Simulation summary

tetragonal ordered PbS0.25Se0.75 [No. 123] (-4.5% strain applied along the [001] axis) was studied in hybrid DFT (HSE06), where its theoretical band gap Eg equals 0.30 eV.
When MoSSe (P3m1) is measured, the optical gap is 1.68 eV (film, 1 layer, photoluminescence). Within PBE+D3(BJ), trigonal MoSSe [No. 156] is found to have a theoretical band gap Eg of 0.50 eV.